crystal & space group & functional & remark & result & experiment \\
\hline
LiBeB$_{2}$N$_{3}$ & Cm & HSE06 & - & computed least direct gap 4.50 eV & - \\
Y3Sb5O12 & I-43m & HSE06 & - & computed least direct gap 4.26 eV; computed band gap with spin-orbit coupling 4.23 eV & - \\
ZnSb$_{2}$O$_{4}$ & P4$_{2}$/mbc & HSE06 & - & computed least direct gap 3.65 eV & - \\
sodium vanadium sulfide Na$_{3}$VS$_{4}$ & P$\bar{4}$2$_{1}$c & HSE06 & - & computed least direct gap 1.99 eV & - \\
SmNbO4 & P21/c & HSE06 & 4f levels left out & computed least direct gap 4.93 eV & SmNbO4 (monoclinic fergusonite, C2/c): band gap 4.95 eV (powder, UV-vis diffuse reflectance) \\
anatase-type ZrO$_{2}$ & - & r2SCAN & - & computed least direct gap 4.70 eV & ZrO2 (monoclinic, P21/c): smallest direct gap 5.3 eV (electron energy loss spectroscopy) \\
Li3YBr6 & C2/m & HSE06 & - & computed least direct gap 5.29 eV & - \\
gallium tin bromide GaSn$_{2}$Br$_{5}$ & P$\bar{1}$ & HSE06 & - & computed least direct gap 3.16 eV & - \\
PbFCl-type BaIF & - & HSE06 & - & computed least direct gap 5.06 eV & - \\
Cs$_{2}$TlSbCl$_{6}$ & Fm$\bar{3}$m & HSE06 & - & computed least direct gap 2.25 eV; density 3.59 g/cm³; energy above competing phases 14 meV/atom & - \\
intermetallic Zr$_{2}$Pd$_{2}$GaBi & I$\bar{4}$2d & r2SCAN & - & computed least direct gap 0.56 eV & - \\
AgSbP$_{2}$Se$_{6}$ & P2$_{1}$ & HSE06 & - & computed least direct gap 2.00 eV & - \\
bismuth aluminum oxide BiAlO$_{4}$ & I4$_{1}$md & HSE06 & - & computed least direct gap 1.32 eV & - \\
LaTaON$_{2}$ & C2 & HSE06 & - & computed least direct gap 2.18 eV & LaTaON2 (alloy, Imma): band gap 2.0 eV (optical measurement) \\
NaLuS2 & R-3m & HSE06 & - & computed least direct gap 4.34 eV & - \\
rubidium zinc scandium sulfide RbZn$_{2}$ScS$_{4}$ & P$\bar{3}$m1 & HSE06 & - & computed least direct gap 3.29 eV & - \\